{"compound": "GaMg2Li", "space_group": "Fm-3m", "method": "r²SCAN", "lattice constant a [Å]": 6.616, "expt.": "a = 6.569 Å (diffraction)"}
{"compound": "D022 TiAl3", "method": "RPBE", "lattice constant a [Å]": 3.875, "lattice constant c [Å]": 8.676, "expt.": "a = 3.849 Å (tetragonal)"}
{"compound": "Ni2SrSb2", "space_group": "I4/mmm", "method": "r²SCAN", "lattice constant a [Å]": 4.431, "lattice constant c [Å]": 10.831}
{"compound": "ZrO2 (polar orthorhombic Pca2₁) doped with Sc on 6.25% of the cation sublattice and charge-balanced by vacancies on 1.56% of O sites", "system": "(001) film at 0% biaxial strain, one quasi-random Zr30Sc2O63 cell", "method": "r²SCAN", "remark": "not checked against measurements", "lattice constant a [Å]": 5.276, "lattice constant b [Å]": 5.071, "lattice constant c [Å]": 5.107}
{"compound": "planar-constrained layered hexagonal phase of AlN with 4.17% of the cations replaced by Mg and 4.17% of the anions by O", "system": "stress-free, one quasi-random Al46Mg2N46O2 cell", "method": "DFT-LDA", "remark": "not checked against measurements", "lattice constant a [Å]": 3.283, "lattice constant c [Å]": 4.112}
{"compound": "cubic rocksalt (B1) Al0.67Sc0.33N with 12.5% boron substitution on the cation sublattice", "system": "stress-free, one quasi-random Al26Sc16B6N48 cell", "method": "r²SCAN", "remark": "not checked against measurements", "lattice constant a [Å]": 4.238}
{"compound": "magnesium and hafnium co-doped AlN, rocksalt phase, at 8.33% and 8.33% of the cation sites, respectively", "system": "stress-free, one quasi-random Al40Mg4Hf4N48 cell", "method": "r²SCAN", "remark": "not checked against measurements", "lattice constant a [Å]": 4.123}
{"compound": "polar orthorhombic (Pca21) ZrO2", "system": "(001) film at -3% biaxial strain", "method": "r²SCAN", "remark": "not checked against measurements", "lattice constant a [Å]": 5.127, "lattice constant b [Å]": 4.920, "lattice constant c [Å]": 5.202}
{"compound": "the 180° domain wall on (11-20) in wurtzite Al0.792Sc0.208N", "system": "the armchair inversion boundary, one random arrangement of 240 sites", "method": "r²SCAN+rVV10", "lattice constant a (of a single domain) [Å]": 3.198, "lattice constant c (of a single domain) [Å]": 5.010}
{"compound": "wurtzite ZnO with 4.17% Be on the cation sublattice", "system": "stress-free, one quasi-random Zn46Be2O48 cell", "method": "DFT-LDA", "remark": "not checked against measurements", "lattice constant a [Å]": 3.164, "lattice constant c [Å]": 5.119}
{"compound": "layered hexagonal GaN alloyed with Y (8.33% of the cation sublattice), flat layers imposed", "system": "clamped to the wurtzite phase's (0001) plane at -3% biaxial strain, one quasi-random Ga44Y4N48 cell", "method": "r²SCAN+rVV10", "remark": "not checked against measurements", "lattice constant a [Å]": 3.135, "lattice constant c [Å]": 5.837}
{"compound": "AlNiLu", "space_group": "P-62m", "method": "r²SCAN", "lattice constant a [Å]": 6.849, "lattice constant c [Å]": 3.764, "expt.": "a = 6.943, c = 3.757 Å (polycrystal, powder X-ray diffraction)"}